Within GW (G0W0@PBE), wurtzite CSn is found to have a calculated bandgap energy of 1.5 eV.
BaPt4Ti (space group F-43m) was studied in PET-OMat-S (machine-learned potential), where its formation energy from the elements equals -0.4 eV atom⁻¹.
Within PET-MAD-S 1.6+D3(BJ) (machine-learned potential), GaIn3S2Se2 (space group P3m1) is found to have a lowest zone-center optical phonon frequency (negative if imaginary) of 20.17 cm⁻¹.
Al2GaIn2N5 (space group R3m) was studied in PBE+D3, where its harmonic average of the effective mass of holes over crystal directions equals 0.449 m₀.
Within LDA, B2NAs (space group P-6m2) is found to have a cell volume per atom of 13 Å^3/atom.
Within GW (G0W0@PBE), Al2AsP (space group R3m) is found to have a calculated bandgap energy of 2.1 eV.
Cs2I9Pb3Rb (space group P-3m1) was studied in LDA, where its harmonic average of the effective mass of holes over crystal directions equals 0.082 m₀.
Measurements on Bi (R-3m) find a volume of 34.99 Å³/atom (4 K, diffraction). Bi-I was studied in r2SCAN, where its cell volume per atom equals 37 Å^3/atom.
AlOs2Ta (space group Fm-3m) (in the unit cell of VOs2Al) was studied in PBEsol, where its density of states within about 0.2 eV of the Fermi energy equals 0.069 states/eV per atom.
C4Ge3Si7 (space group Imm2) (-3% (001) biaxial strain) was studied in PBEsol, where its density of states within about 0.4 eV of the Fermi energy equals 0.161 states/eV per atom, its E(ε) − E(0) equals 18.92 meV/atom and its average in-plane stress (tensile positive) equals -7.642 GPa.
Within SCAN, Bi2FeO6Sc (space group R3) is found to have a harmonic average of the effective mass of holes over crystal directions of 1.714 m₀ and a highest spin magnetic moment among all atomic sites of 4.100 μ_B.
Measurements on unstrained BiSe (Fm-3m) find a volume of 26.87 Å³/atom (diffraction). nevskite (BiSe) (+1% (0001) biaxial strain) was studied in PBE+D3(BJ), where its cell volume per atom equals 29 Å^3/atom.
Experimentally, Ge2SSe (alloy, Pnma) at ambient pressure has a smallest direct gap of 1.38 eV (polarised absorption and photoreflectance). Ge2SSe (space group Amm2) (at 1 gigapascals) was studied in PBE0@PBE, where its calculated direct band gap equals 1.810 eV.
Bi2F8NaRb (space group P2/m) was studied in PBEsol, where its crystal density equals 5.611 g/cm³, its ⟨dNN⟩ equals 2.357 Å, its lattice constant a equals 7.143 Å, its unit-cell parameter b equals 4.114 Å, its unit-cell edge length c equals 7.281 Å and its conventional unit cell angle β equals 110.2 deg.
Within r2SCAN, Cd2GeSiO6 (space group R3) (+0.8% uniaxial strain along [0001]) is found to have an E(ε) − E(0) of 0.475 meV/atom and a uniaxial tensile stress (negative in compression) of 1.756 GPa.
Within PBEsol+SOC, an isolated sheet of S8SnTi2Zr (isotropic in-plane strain of +4%) is found to have a conduction band minimum below the vacuum level of 5.9 eV.